## InAlO3 (space group Cm), +2% biaxial strain in the (010) plane, other dimensions held
MACE-MPA-0 (machine-learned potential) results
strain energy per atom: 8.535 meV per atom
average in-plane stress (tensile positive): 5.584 GPa

## orthorhombic WMoN2 (space group Pmm2)
DFT (LDA) results
formation enthalpy: -0.64 eV/atom

## monoclinic Hf2Zr3N5 (space group C2/m)
DFT-PBEsol results
theoretical band-gap energy: 0.00 eV

## hexagonal BaAu2 (space group P6/mmm)
PBE+D3 results
V/N: 28.3 Å3/atom
observed: volume = 27.44 Å³/atom (diffraction)